DFT results

As measured, BN (hexagonal (h-BN), P63/mmc) has a smallest direct gap of 6.45 eV (film, doped, 300 K, photocurrent excitation spectroscopy).
Task: estimate the HSEsol result for cubic BN (biaxially strained by -1.6% in the (001) plane).
Answer: computed minimum vertical band gap 10.49 eV

Task: estimate the HSE06@PBE result for Zn2SSe (P3m1) (+0.5% uniaxial strain along [0001]).
Answer: computed minimum vertical band gap 2.463 eV

Experimentally, CaCl2 (Pnnm) at ambient pressure has a band gap of 10.5 eV (single crystal, XPS and quantum yield).
Task: estimate the WC result for rutile-type CaCl₂ (at a pressure of 1.5 GPa).
Answer: computed minimum vertical band gap 5.258 eV

Task: estimate the DFT (PBEsol) result for MgZnAsF (P3m1) (at a pressure of 6 GPa).
Answer: computed minimum vertical band gap 1.080 eV

Q: What does rev-vdW-DF2 give for ScGe2SbTe5 (P3m1) (+1.5% biaxial strain in the (0001) plane)?
A: The computed minimum vertical band gap is 0.399 eV.

Task: estimate the r2SCAN meta-GGA result for CuInCl₄ (Cmmm) (at a pressure of 6 GPa).
Answer: computed minimum vertical band gap 0.742 eV

Q: What does HSE06 hybrid DFT give for B3 ZrC?
A: The computed minimum vertical band gap is 0.829 eV.

Task: estimate the HSE06 hybrid DFT result for ordered Sc₀.₅Al₀.₅N (Pna2₁) ((100) in-plane biaxial strain of -2.25%, no out-of-plane cell relaxation).
Answer: computed minimum vertical band gap 3.651 eV

Q: What does r2SCAN meta-GGA give for MgZn₅O₆ (P3m1)?
A: The computed minimum vertical band gap is 1.482 eV.

Q: What does HSE06@PBE give for ordered W₀.₂₅Mo₀.₇₅O₃ (Pm)?
A: The computed minimum vertical band gap is 3.861 eV.

Q: What does HSE06@PBE give for ordered InGa₀.₅Al₀.₅O₃ (P6̄m2) (applied [0001]–[112̄0] shear of +1.5%)?
A: The computed minimum vertical band gap is 3.452 eV.

Task: estimate the revPBE result for ordered Cd₀.₅Hg₀.₅S (R3m) (biaxially strained by -1.2% in the (0001) plane).
Answer: computed minimum vertical band gap 0.290 eV

Task: estimate the GW (G₀W₀@PBE) result for cubic perovskite GeTiO₃.
Answer: computed minimum vertical band gap 3.355 eV

Experimentally, ZrO2 (P21/c) has a smallest direct gap of 5.3 eV (monoclinic, electron energy loss spectroscopy).
Task: estimate the HSE06@PBE result for monoclinic ZrO2 (P21/c).
Answer: computed minimum vertical band gap 5.601 eV

Q: What does LDA (VWN) give for defect chalcopyrite CdGa2Te4 (I-4)?
A: The computed minimum vertical band gap is 0.865 eV.

Task: estimate the DFT (PBEsol) result for HfSiC₂ (P6₃mc).
Answer: computed minimum vertical band gap 1.047 eV